formula	space group	case	theory	remark	theoretical band gap [eV]	lab value
Cu	Fm-3m	+0.5% biaxial strain in the (110) plane	HSE06	-	0.00	unstrained Cu (Fm-3m): band gap = 0 eV (a metal, no gap)
Mg3ZnO4	Cmmm	at 4 GPa	mBJ	-	5.46	-
YTiPtPd	F-43m, no. 216	at the lattice parameters of YScPtPd	PBEsol	-	0.00	-
magnesium sesquicarbide	C2/m, no. 12	-	rSCAN	-	1.84	-
LaCO3F	P-62m, no. 189	-	r2SCANh	doubtful: the step to a band edge, which was taken from another method's bands, may not hold here	6.38	-
YBi3O4Se2	Amm2, no. 38	-1% (001) biaxial strain	HSE06	-	2.17	-
Cu4SnSb	P4/mmm, no. 123	-	HISS+SOC	-	0.00	-
Nb2Ta2GeSi	P4mm, no. 99	-	HSE06	-	0.00	-
Hg2GeSiAs4	I-42m, no. 121	-	HSE06	-	0.00	-
Cr2MoFe	R-3m, no. 166	-	PBEsol+SOC	-	0.00	-
P2S3	Pmn21	-	HSE06+D3(BJ)	-	3.16	-
Au2SiSe3	Cmc2_1, no. 36	at the lattice parameters of Au2SiS3	LDA+SOC	-	0.74	-
Ti2Sn	I4/mmm	+2.4% shear strain between [001] and [100]	LDA	-	0.00	-
Cd2Sn2As2BiSb	C2, no. 5	-	HSE06	doubtful: the gap is so narrow that the bands may be crossed or inverted	0.10	-
Mg2Cd2Hg2TeS5	C2	-	HSE06	-	1.66	-
Ba3Hf2PbO9	P-3m1, no. 164	-	PBEsol	-	2.97	-
TiTaCr4	F-43m	-	MS-PBEl	-	0.00	-
KNaCaSn	F-43m, no. 216	-	B1WC	-	1.40	-
RbScS2	P6_3/mmc, no. 194	at the lattice parameters of CsScS2	LDA	-	1.58	-
Cd3Hg2S2Te3	Imm2, no. 44	-	TASK	-	0.87	-
MgSc2HfN4	P2/m	+1% uniaxial strain along [100]	HSE06	-	0.72	-
Co4PtAl5	P4/mmm	+1.12% shear strain between [110] and [001]	PBEsol	-	0.00	-
sodium indate	P6_3/mmc, no. 194	-	r2SCAN	-	2.59	NaInO2 (layered structure): band gap = 3.9 eV
Sc2NiTl	P4/mmm, no. 123	-	HSE06	-	0.00	-